First-principles data

Within r²SCAN+rVV10, orthorhombic RbAc₂AgS₄ (space group #63) is found to have a volume of 29 Å³/atom.

monoclinic Ba₂PtGa (space group #11) was studied in r²SCAN, where its volume equals 33 Å³/atom.

ZrNbSi (space group P4/nmm) was studied in r²SCAN, where its volume equals 18 Å³/atom.

orthorhombic FeIr₃Zn₂ (space group #65) was studied in r²SCAN, where its volume equals 13 Å³/atom.

Within r²SCAN+U, monoclinic Na₃NiPd₂O₆ (space group #12) is found to have a volume of 11 Å³/atom.

Within r²SCAN, Sr3Pt3Zn2 (space group Cmcm) is found to have a volume of 23 Å³/atom.

C13H16O4S (space group P21) was studied in r²SCAN+rVV10, where its volume equals 9 Å³/atom.

Within r²SCAN, tetragonal WNi₈ (space group #139) is found to have a volume of 11 Å³/atom.

MgZn4 (space group Cmcm) was studied in r²SCAN, where its volume equals 16 Å³/atom.

Within r²SCAN+rVV10, monoclinic Sr₆PoSe₅ (space group #12) is found to have a volume of 32 Å³/atom.

RbAg2F6 (space group P4/mmm) was studied in r²SCAN, where its volume equals 17 Å³/atom.

monoclinic Ba₈IrAu₂ (space group #12) was studied in r²SCAN, where its volume equals 50 Å³/atom.

orthorhombic Cs₃Cd₂Cl₄F₃ (space group #44) was studied in r²SCAN+rVV10, where its volume equals 26 Å³/atom.

triclinic C₁₁H₂₃FeN₂SSi₂ (space group #2) was studied in r²SCAN+rVV10, where its volume equals 10 Å³/atom.

Within r²SCAN, Ag2HF3 (space group P-1) is found to have a volume of 13 Å³/atom.

monoclinic Li₅IrO₄ (space group #12) was studied in r²SCAN, where its volume equals 10 Å³/atom.

Within r²SCAN, tetragonal BaLa₂Zn₃ (space group #123) is found to have a volume of 29 Å³/atom.

orthorhombic La₂FeRuSi₄ (space group #38) was studied in r²SCAN, where its volume equals 19 Å³/atom.

Within r²SCAN, trigonal CaSiTeO₆ (space group #149) is found to have a volume of 12 Å³/atom.

tetragonal Sr₄GaBi₄ (space group #137) was studied in r²SCAN+rVV10, where its volume equals 36 Å³/atom.

tetragonal SrNiPtGe₂ (space group #119) was studied in r²SCAN, where its volume equals 19 Å³/atom.

monoclinic VCrSi₄ (space group #12) was studied in r²SCAN, where its volume equals 12 Å³/atom.

Within r²SCAN, omega-Fe is found to have a volume of 12 Å³/atom. Experimentally, Fe (Im-3m) has a volume of 11.73 Å³/atom (diffraction).

Within r²SCAN, Ti2GeH (space group I4/mcm) is found to have a volume of 12 Å³/atom.